Simulation summary

crystal & space group & system & method & remark & result & expt. \\
\hline
cubic double perovskite barium magnesium rhenium oxide & - & neutral oxygen vacancy, 30-atom supercell, elemental reference states & WC & doubtful: it includes the strain energy of another functional's geometry & formation energy 5.45 eV & - \\
trigonal ZrSn$_{2}$S$_{4}$Se$_{2}$ & P3m1 & zirconium-site hafnium, 1 out of 4 & LAK & doubtful: it includes the strain energy of another functional's geometry & energy of substitution -0.04 eV & - \\
TiZrCN & P4/mmm & (110) surface, 6.7 Å film & LDA & - & work function Φ 3.44 eV & - \\
3C-SiC & F-43m & - & revTPSS & - & calculated band gap E$_{g}$ 1.20 eV & band gap = 2.23 eV (3C) \\
tetragonal Fe$_{2}$PtPd & I4/mmm & - & EAM (force field) & - & atomic volume 13.0 Å3/atom & - \\
tetragonal AgPdMn$_{2}$As$_{2}$(001) surface & P$\bar{4}$m2 & 19.5 Å thick & GGA-PBEsol & not the ground state & work function Φ 4.08 eV & - \\
trigonal CdPb$_{2}$Cl$_{6}$ & P$\bar{3}$1m & - & GGA-PBEsol & - & atomic volume 28.3 Å3/atom & - \\
rutile titanium dioxide(110) surface & - & 16.2 Å thick & GGA-PBEsol & - & ionization energy 7.33 eV & ionisation energy = 8.2 eV ((110) face) \\
trigonal CV$_{2}$ & P$\bar{3}$m1 & neutral carbon vacancy, 27-atom simulation cell, V-rich chemical potentials & WC & doubtful: it includes the strain energy of another functional's geometry & formation energy 1.01 eV & - \\
trigonal In$_{2}$GaN$_{3}$ & P3m1 & neutral interstitial hydrogen atom, 36-atom supercell, elemental reference states & GGA-PBE & doubtful: it includes the strain energy of another functional's geometry & formation energy 1.29 eV & - \\
Ga3PAs2 & Imm2 & - & GGA-PBEsol & - & cell parameter a 3.947 angstrom; lattice parameter b 11.85 angstrom; c 5.584 angstrom & - \\
rhombohedral Sn$_{2}$Si$_{3}$C$_{5}$ & R3m & silicon-site boron (site 2 of 3), 1 out of 9 & GGA-PBEsol & - & calculated largest gap near E$_{F}$ 0.853 eV; calculated electronic gap between occupied and empty levels 0.000 eV & - \\
beta-FeB & Pnma & (001) surface, 7.9 Å film & GGA-PBEsol & - & work function Φ 4.84 eV & FeB (Pnma): work function = 3.6 eV \\
Zn$_{2}$PBr & - & 2D form & GGA-PBEsol & - & cell parameter a 3.958 angstrom; thickness between the outermost atoms 3.625 angstrom & - \\
corundum vanadium sesquioxide(0001) surface & R$\bar{3}$c & 4.7 Å thick & GGA-PBEsol & - & E$_{surf}$ 1.88 J/m² & - \\
gamma-aluminum hydride(010) surface & - & 3.7 Å thick & GGA-PBEsol & - & E$_{surf}$ 0.50 J/m² & - \\
monoclinic Ta$_{3}$V$_{3}$B$_{4}$ & P2/m & neutral vanadium vacancy (6-fold site), 30-atom supercell, elemental reference states & GGA-PBEsol & - & formation energy 5.23 eV & - \\
Ca3Ag3AsP2 & P-6 & - & GGA-PBEsol & doubtful & G$_{H}$ 45.49 GPa; Young's modulus (Voigt–Reuss–Hill average) 113.5 GPa; Poisson's ratio (Voigt–Reuss–Hill average) 0.248; polycrystalline longitudinal sound velocity 4.987 km s⁻¹; isotropic aggregate V$_{S}$ 2.887 km s⁻¹; Debye characteristic temperature from elastic data 353.6 K & - \\
InGaAs2 & P3m1 & (11-20) surface, 6.2 Å film & r²SCAN0 & - & ionization energy 6.15 eV & - \\
cubic BAs & F-43m & (110) surface, 5.1 Å film & r²SCAN+D3(BJ) & - & work function Φ 5.70 eV & - \\
rhombohedral HfZrRu$_{2}$Sb$_{2}$ & R3m & - & PET-OMAD-S (machine-learned potential) & - & elastic constant C$_{44}$ 27.43 GPa; Poisson's ratio (Voigt–Reuss–Hill average) 0.411; polycrystalline longitudinal sound velocity 4.197 km s⁻¹; isotropic aggregate V$_{S}$ 1.633 km s⁻¹; Debye characteristic temperature from elastic data 201.9 K & - \\
trigonal CdHgSTe(11$\bar{2}$0) surface & P3m1 & 4.4 Å thick & PW91 & - & ionization energy 5.55 eV & - \\
MnP$_{2}$GeSe$_{6}$ & - & neutral selenium antisite on the phosphorus site in a sheet, 30-atom supercell & GGA-PBE & - & net spin magnetisation per cell 14 μ_B; maximum local spin moment 4.300 μ_B & - \\
rh-indium oxide(0001) surface & - & 7.4 Å thick & GGA-PBE & - & E$_{surf}$ 0.97 J/m² & - \\